hexagonal NiPd in P-6m2, 1/1 SL / MEAM (force field) / isotropic shear modulus μ (Hill approximation): 66.52 GPa / isotropic Young's modulus in the Voigt–Reuss–Hill (VRH) scheme: 178.3 GPa / highest zone-center phonon frequency of the computed cell: 230.4 cm^-1 / Hill-averaged Poisson ratio: 0.340 / polycrystalline P-wave velocity: 5.141 km s⁻¹ / polycrystalline transverse sound velocity: 2.532 km s⁻¹
molybdenum diselenide (MoSe2), freestanding sheet, 2L, θ = 180°, Se atop Mo / HSE06@PBE / calculated band gap: 1.60 eV
orthorhombic germanium disulfide (GeS2) in Ibam / DFT (LDA) / average volume per atom: 23.7 Å³ per atom; vs lab value: GeS2 (I-42d): volume 22.88 Å³/atom (diffraction)
orthorhombic HfZrN in Cmmm, 1/1 SL / SevenNet-l3i5 (machine-learned potential) / ΔEf: -1.27 eV atom⁻¹
YScAlN3 in P2/c, 2 + 2 superlattice / PET-OMAD-S (machine-learned potential) / isotropic shear modulus μ (Hill approximation): 125.2 GPa / isotropic Young's modulus in the Voigt–Reuss–Hill (VRH) scheme: 308.2 GPa
orthorhombic ordered Si0.5Ge0.5 in Pmma, 1/1 SL / SCAN / calculated band gap: 0.24 eV; vs lab value: Si0.5Ge0.5 (alloy, amorphous): optical gap 1.43 eV (film, hydrogenated a-Si,Ge:H, about 50 at.% Ge, magnetron sputtered, Tauc plot)
gallium selenide (GaSe), freestanding sheet, bilayer, 180° twist, Se above a hollow site / HSEsol / electron affinity χ: 3.73 eV
iron(II) bromide (FeBr2), freestanding sheet / r²SCAN+rVV10 / ΔEf: -0.82 eV atom⁻¹